First-principles data

[DFT (PBEsol)] La4Au3Li (space group Pmm2, #25): atomic volume = 26.7 A^3/atom
[DFT (r2SCAN)] CaAuBi (space group P63mc), +1.5% biaxial strain in the (0001) plane: atomic volume = 26.7 A^3/atom; vs measured: unstrained CaAuBi (F-43m): volume 26.80 Å³/atom (diffraction)
[DFT (r2SCAN)] Nb4W5Mo (space group P4/mmm, #123), -1.6% uniaxial strain along [100]: atomic volume = 16.5 A^3/atom
[DFT (r2SCAN)] Ba4ZrTaRu2O12 (space group R-3m, #166), +0.5% biaxial strain in the (0001) plane: atomic volume = 14.4 A^3/atom
[vdW-DF3-opt1] C24H12B2N4S4 (space group P-1), at 1.5 GPa: atomic volume = 10.7 A^3/atom; vs measured: C24H12B2N4S4 (P-1) at ambient pressure: volume 12.53 Å³/atom (173 K, diffraction)
[DFT (PBEsol)] HfMoCo2Si4 (space group Pmmm, #47): atomic volume = 13.0 A^3/atom
[DFT (r2SCAN)] La2CdPtO6 (space group R-3, #148), -2.4% uniaxial strain along [1-100]: atomic volume = 13.8 A^3/atom
[r2SCAN+D3(BJ)] SrB6 (space group Pm-3m, #221): atomic volume = 10.4 A^3/atom
[DFT (PBEsol)] Mg3ZnSe2Te2 (space group Pmm2, #25): atomic volume = 28.4 A^3/atom
[DFT (PBEsol)] SrO2 (space group Pnma, #62), -0.8% biaxial strain in the (001) plane: atomic volume = 17.0 A^3/atom; vs measured: unstrained SrO2 (I4/mmm): volume 13.76 Å³/atom (diffraction)
[r2SCAN+rVV10] Ge3SbO4F3 (space group R3, #146): atomic volume = 15.7 A^3/atom
[DFT (PBEsol)] Pd7Cu (space group Fm-3m, #225): atomic volume = 14.2 A^3/atom
[PET-MAD-S 1.6 (machine-learned potential)] Au2SnSb (space group P4/mmm, #123), -1.6% uniaxial strain along [110]: atomic volume = 23.1 A^3/atom
[DFT (r2SCAN)] Gd2AgZn (space group P4/mmm, #123), +2% biaxial strain in the (001) plane: atomic volume = 24.0 A^3/atom
[DFT (PBEsol)] ReCr5 (space group Cmmm, #65): atomic volume = 11.8 A^3/atom
[DFT (PBEsol)] Rb2LiAlH6 (space group Fm-3m): atomic volume = 12.7 A^3/atom